DFT results

| compound | symmetry | case | lab value | method | remark | theoretical minimum direct energy gap [eV] |
|---|---|---|---|---|---|---|
| ordered Cd$_{0.25}$Zn$_{0.75}$O | P3m1 | -0.75% (0001) biaxial strain | Cd0.25Zn0.75O (alloy, P63mc): band gap = 2.46 eV (film, near-band-edge luminescence) | LAK | - | 0.720 |
| h-BN | P63/mmc | +3% uniaxial strain along [1-100], other dimensions held | BN (hexagonal layered, P63/mmc): smallest direct gap = 6.36 eV (film, 300 K, photocurrent excitation spectroscopy) | LDA | - | 3.300 |
| WSeTe | P-6m2 | - | - | LDA | doubtful: the gap is so narrow that the bands may be crossed or inverted | 0.139 |
| YAl$_2$Cu$_3$O$_6$ (yttrium aluminum copper oxide) | C2/m | - | - | LDA | - | 2.087 |
| ordered Sn$_{0.5}$Si$_{0.5}$O$_2$ | I4$_1$/a | - | - | PBEsol | - | 1.719 |
| zinc-blende AlP | - | - | smallest direct gap = 3.63 eV (zincblende, at zone centre, extrapolated to 0 K) | HSE06 | - | 4.022 |
| Hf$_2$SnGeO$_8$ | Immm | - | - | HSE06@PBE | - | 3.838 |
| Al$_2$BiSe$_4$ (aluminum bismuth selenide) | P4/nnc | - | - | HSEsol | - | 3.007 |
| BaPbO3 | Imma | -0.5% uniaxial strain along [100] | - | GLLB-SC | - | 0.436 |
| ordered Hf$_{0.5}$Zr$_{0.5}$O$_2$ | P$\bar{4}$m2 | +1.5% (001) biaxial strain | - | PBE0@PBE | - | 6.816 |
| HfZr3O8 | P-4m2 | +2.25% biaxial strain in the (100) plane, other dimensions held | - | PBE | - | 4.053 |
| wurtzite BeSe | P6$_3$mc | -1.5% (0001) biaxial strain | unstrained BeSe (zincblende, F-43m): smallest direct gap = 5.5 eV (direct gap at zone centre) | HSE06@PBE | - | 5.228 |